Calculated properties

crystal  space group  theory  cell volume per atom [Å³/atom]  experimental value
KSrNb2O6  Fm-3m  DFT-r2SCAN  12.9  -
Ba3Au2O6  C2/m  DFT-r2SCAN  20.9  -
AuRbTe  Pmma  r²SCAN+rVV10  35.4  volume = 36.20 Å³/atom (diffraction)
Co<sub>2</sub>TbB<sub>2</sub>  I4/mmm  DFT-r2SCAN  11.8  -
LaBa<sub>2</sub>SbO<sub>6</sub>  R-3  DFT-r2SCAN  16.2  -
InGeO<sub>3</sub>  P-31m  DFT-r2SCAN  14.7  -
MgSbI<sub>2</sub>  P-3m1  rev-vdW-DF2  35.0  -
rhombohedral GeTe  -  r²SCAN+D4  28.0  GeTe (Fm-3m): volume = 26.81 Å³/atom (diffraction)